Q: What does PBEsol give for SiC [P3m1]?
A: The calculated band gap is 0.51 eV.
Experiment gives SiC (phase not stated) a band gap of 3.0 eV (indirect).

Task: estimate the PBEsol result for a neutral missing O atom (site 4 of 4) in ordered Hf0.5Ti0.5O2 [P21] (24-atom simulation cell).
Answer: calculated widest gap near the Fermi level 2.449 eV and calculated gap between filled and empty levels 0.039 eV
Experiment gives Hf0.5Ti0.5O2 (orthorhombic, Pbcn) an optical gap of 3.42 eV (nanostructure, nanocrystalline sputtered film, allowed indirect transition, optical transmission).

Task: estimate the r²SCAN result for a Sb-on-Sn substitution in ordered Sn0.5Ge0.5BrI [P2/m] (on 1 of 4 sublattice sites) (remark: doubtful: it includes the strain energy of another functional's geometry).
Answer: substitution energy 1.95 eV

Task: estimate the PBEsol result for a neutral Ge antisite on the Te site in alpha-GeTe [R3m] (supercell size: 32 atoms, chemical potential limit: Te-rich).
Answer: formation energy 1.65 eV

Q: What does PBE give for a (100) slab of HfTiN [Cmmm] (7.0 Å thick layer)?
A: The calculated band gap is 0.00 eV.

Q: What does rev-vdW-DF2 give for the (001) surface of TaNb2CN2 [Immm] (18.9 Å film)?
A: The work function is 3.82 eV.

Task: estimate the optB88-vdW result for ordered ZnS0.5Se0.5 [R3m].
Answer: calculated band gap 1.21 eV

Q: What does PBEsol give for a (010) slab of AlB3N3P [Cm] (7.0 Å thick layer)?
A: The ionization energy is 5.07 eV.

Task: estimate the PET-OMat-S (machine-learned potential) result for Se [Pm-3m].
Answer: volume 22.8 Å³/atom
Experiment gives Se (P21/c) a volume of 29.81 Å³/atom (299 K, diffraction).

Q: What does r²SCAN give for a (110) slab of CuAu-type NaBi (4.8 Å thick layer) (remark: doubtful)?
A: The work function is 2.85 eV.

Task: estimate the PBE result for a sheet of ScAsSeTe2.
Answer: calculated band gap 0.51 eV

Q: What does PBE give for a (100) slab of ordered W0.5Mo0.5GeSi [C2/m] (8.1 Å thick layer)?
A: The work function is 4.46 eV.

Q: What does PBE+D3(BJ) give for neutral H in an interstitial position in ordered Mo0.5W0.5Se2 [P-6m2] (24-atom simulation cell)?
A: The largest shift of a host atom is 0.055 Å.

Task: estimate the PBEsol result for NaLi3AgCl3Br2 [Imm2].
Answer: density 3.475 g/cm³, mean distance to the nearest neighbour 2.631 Å, lattice constant a 3.803 Å, lattice constant b 5.511 Å, lattice constant c 19.05 Å and mean distance from Na to its 6 nearest neighbours 2.797 Å

Task: estimate the PBEsol result for the (010) surface of GaAlAs2 [Cm] (8.0 Å film).
Answer: calculated smallest direct gap 1.430 eV

Task: estimate the r²SCAN result for ZnCdS2 [Cm].
Answer: density 4.501 g/cm³, mean distance to the nearest neighbour 2.385 Å, lattice constant a 6.898 Å, lattice constant b 11.95 Å, lattice constant c 6.496 Å and β of the conventional cell 90.03 °

Q: What does SevenNet-0 (machine-learned potential) give for Pb3SnS4 [Cmmm]?
A: The volume is 26.6 Å³/atom.

Task: estimate the PET-OMat-S (machine-learned potential) result for Ba2Mg4PbSb3 [P-4m2] (remark: doubtful: the cell and its end members may not have kept one structure).
Answer: energy of mixing from BaMg2Pb2 and BaMg2Sb2 in the P4/nmm structure 1.356 meV/atom

Q: What does r²SCAN give for SrPt2 [Fd-3m]?
A: The lattice constant a is 7.828 Å.
Measurements on it find a = 7.761 Å (MgCu2 type).

Task: estimate the PBEsol result for Pb5SeTe4 [I4/mmm].
Answer: lattice constant a 4.515 Å and lattice constant c 31.86 Å

Q: What does PBEsol give for a neutral missing O atom (site 3 of 3) in SnGe2O6 [C2] (36-atom simulation cell)?
A: The calculated widest gap near the Fermi level is 2.452 eV and the calculated gap between filled and empty levels is 2.452 eV.

Task: estimate the PBE result for a neutral missing Sn atom in ordered Sn0.125Si0.875 [P-43m] (32-atom simulation cell) (remark: doubtful: the moment doesn't fit the electron count, so bands are partly filled on this k-mesh).
Answer: net spin moment of the cell 0.665 μB and largest spin moment on one atom 0.040 μB

Q: What does PBE+D3(BJ) give for a 2D form of Sb2SSeTe [R3m] (2 monolayers)?
A: The cleavage energy is 0.42 J/m2.

Task: estimate the SevenNet-l3i5 (machine-learned potential) result for a (001) slab of YNbO4 [P21] (10.6 Å thick layer).
Answer: surface energy 1.60 J/m2

Q: What does PBEsol give for K5Sr2Bi3 [I4/mmm]?
A: The shear modulus (Hill average) is 9.42 GPa, the Young's modulus (Hill average) is 23.45 GPa, the elastic constant C11 is 28.92 GPa, the elastic constant C12 is 10.89 GPa, the elastic constant C13 is 9.22 GPa and the elastic constant C33 is 22.73 GPa.

Task: estimate the PBE result for a (111) slab of cuprite Cu2O (10.0 Å thick layer).
Answer: mean distance to the nearest neighbour 1.858 Å, distance between the film's outermost nuclei 8.840 Å and shortest distance between two atoms 1.831 Å

Q: What does PBEsol give for TiV2TaO8 [Pm]?
A: The net magnetic moment is 0.25 μB/atom.

Task: estimate the PBEsol result for ZrSiC2 [P63mc].
Answer: hole mass (harmonic mean over directions) 0.701 m_e

Q: What does PBE+D3(BJ) give for a sheet of InPN2 [P3m1] (3 layers)?
A: The cleavage energy is 0.41 J/m2.

Task: estimate the PBEsol result for a Mo-on-Ta substitution in alpha-Ta2C [P-3m1] (on 1 of 18 sublattice sites).
Answer: substitution energy 0.74 eV

Task: estimate the PBEsol result for a Fe-on-Pt substitution (next to 4 Co, 4 Ni and 4 Pt) in MnCoPt3Ni3 [P4mm] (with 8.33% iron).
Answer: density of states within about 0.4 eV of the Fermi level 1.179 states/eV per atom, spin polarisation near the Fermi level -33.62 %, net spin moment of the cell 34.94 μB and largest spin moment on one atom 3.381 μB

Q: What does PBE give for ordered AlAs0.75Sb0.25 [Amm2]?
A: The lattice constant a is 4.144 Å, the lattice constant b is 8.290 Å and the lattice constant c is 11.71 Å.